First-principles data

Compound	Space group	System	Functional	Calculated band gap [eV]	lab value
orthorhombic Y2ZnGa	Amm2, #38	-	HSE06	0.00	-
Cs2CaI3Cl	Immm	-	PBEsol	4.13	-
HfMo2Se5Te	Cm	-	rVV10	0.00	-
Ga4AlAs3Sb2	R3m	-	GAM	0.00	-
cubic PdGa	Pm-3m, #221	-	WC	0.00	-
tetragonal YPt5As	P4/mmm, #123	-	HSE06	0.00	-
rhombohedral HfSn2S6	R-3, #148	under 0.5 GPa pressure	r²SCAN+rVV10	0.89	-
K2CaTe2	Ibam	-	CAM-B3LYP	5.51	-
trigonal TeP2O6F2	P-3, #147	-	SCAN+rVV10	4.19	-
CdZn3O4	P-4m2	+1% uniaxial strain along [001], other dimensions held	WC	0.18	CdZn3O4 (alloy, P63mc): band gap 2.46 eV (film, near-band-edge luminescence)
rhombohedral H4GeNCl3	R3, #146	under 2 GPa pressure	HSE06+D3	1.80	-
In4AlPAs4	R3m	-3% uniaxial strain along [11-20]	HSE06	0.82	-